Q: What does optB86b-vdW give for Ba2PbUO6 in Fm-3m?
A: The theoretical smallest direct gap is 1.238 eV.

Q: What does MS1 give for Nb2TaIrO8 in No. 44?
A: The formation energy is -2.21 eV/atom.

Task: estimate the r²SCAN result for InBi in No. 129 (+3% (100) biaxial strain).
Answer: density of states within about 0.2 eV of the Fermi level 0.286 states/eV per atom and mean in-plane stress, positive in tension 1.085 GPa

Task: estimate the PBEsol result for CoNi5Cu4 in No. 123 (remark: doubtful).
Answer: spin polarisation near the Fermi level -32.78 %

Task: estimate the PET-OMAD-S (machine-learned potential) result for Ti3Pt4Bi4 in No. 121 (-1% (100) biaxial strain).
Answer: volume 22.3 Å³/atom

Q: What does MACE-MPA-0 (machine-learned potential) give for Hf2Zr4CoSn2 in Amm2 (remark: without LO-TO splitting)?
A: The highest zone-center phonon frequency is 175 cm-1.

Q: What does PET-OMAD-S+D3(BJ) (machine-learned potential) give for Rb2TeBr2Cl2I2 in No. 12?
A: The volume is 32.7 Å³/atom.

Q: What does SevenNet-l3i5 (machine-learned potential) give for PbCu3S2Se2 in No. 42?
A: The formation energy is -0.22 eV/atom.

Task: estimate the r2SCAN+rVV10 result for La2ScGaO6 in No. 12 (in the unit cell of La2ScAlO6).
Answer: mean electron effective mass 0.92 m_e

Q: What does GW (G0W0@r2SCAN) give for Ga3B2As4Sb in No. 8 (in the unit cell of In3B2As4Sb)?
A: The theoretical band gap is 0.76 eV.

Task: estimate the HSE06 result for Mg5BeNiO8 in Immm.
Answer: volume 9.1 Å³/atom

Task: estimate the rVV10 result for CI3F3Si in No. 12 (P = 1.5 GPa).
Answer: volume 24.9 Å³/atom

Q: What does r²SCAN give for Ti2OF5 in No. 44?
A: The theoretical band gap is 0.00 eV.

Q: What does LAK give for CrAl2 in No. 62 (collinear AFM, moments changing sign from one (010) plane to the next) (remark: doubtful: it includes the strain energy of another functional's geometry)?
A: The energy relative to the ferromagnetic start is -237.1 meV per Cr atom.

Task: estimate the SevenNet-l3i5 (machine-learned potential) result for Cd4ZnSeTe4 in No. 160.
Answer: shear modulus (Hill average) 13.32 GPa, Young's modulus (Hill average) 35.63 GPa, elastic constant C11 58.29 GPa, elastic constant C12 27.85 GPa, elastic constant C13 23.38 GPa and elastic constant C33 63.25 GPa

Task: estimate the r²SCAN result for ScLu2TaO7 in Cmcm.
Answer: hole mass (harmonic mean over directions) 1.735 m_e

Q: What does HSE06 give for fluorite-type PtAl2 in No. 225?
A: The formation energy is -1.01 eV/atom.
As measured, it has a formation enthalpy of -252 kJ/mol, or -0.8706 eV/atom (quoted from the de Boer and Pretorius compilations).

Q: What does PBEsol give for MnFe5PtPd in No. 38?
A: The lattice constant a is 3.136 Å, the lattice constant b is 8.069 Å, the lattice constant c is 7.975 Å, the density is 10.46 g/cm³ and the mean distance to the nearest neighbour is 2.528 Å.

Q: What does rev-vdW-DF2 give for Ca2Ru2Zn in No. 71?
A: The theoretical band gap is 0.00 eV.

Q: What does PBEsol give for AgCuNiSn in No. 47 (in the unit cell of AgCuPdSn)?
A: The theoretical band gap is 0.00 eV.

Task: estimate the PBEsol result for Pt3AgRh4 in No. 10.
Answer: volume 14.5 Å³/atom

Task: estimate the GFN1-xTB (tight binding) result for TaSi5CGe5 in No. 156.
Answer: density of states within about 0.4 eV of the Fermi level 0.729 states/eV per atom

Task: estimate the r²SCAN result for BaAg2SnSe3Te in No. 1 (-2% (001) biaxial strain).
Answer: theoretical band gap 0.49 eV

Q: What does r²SCAN give for LaFe4Al8 in No. 139 (ferromagnetically ordered)?
A: The lattice constant a is 8.876 Å, the lattice constant c is 5.007 Å, the density is 4.868 g/cm³ and the mean distance to the nearest neighbour is 2.618 Å.
When LaFe4Al8 (tetragonal, I4/mmm) is measured, a = 8.9 Å.